hexagonal Laves phase WBe2: theory against experiment

Density: calculated: DFT-PBE 10.65 g/cm³; DFT-PBEsol 10.87 g/cm³; DFT-r2SCAN 10.75 g/cm³ | experiment: 10.744 g/cm³ (X-ray density)
Lattice constant c: calculated: DFT-r2SCAN 7.304 Å | experiment: 7.274 Å (MgZn2 type); 7.289 Å (MgZn2 type (C14), X-ray diffraction); 7.309 Å (powder X-ray diffraction)
Lattice constant a: calculated: DFT-r2SCAN 4.441 Å | experiment: 4.437 Å (MgZn2 type); 4.446 Å (MgZn2 type (C14), X-ray diffraction)
Electron-phonon coupling: calculated: DFT-r2SCAN 0.605; DFT-PBEsol 0.532 | experiment: 0.44 (polycrystal, by McMillan's formula, McMillan formula with Tc = 1.05 K)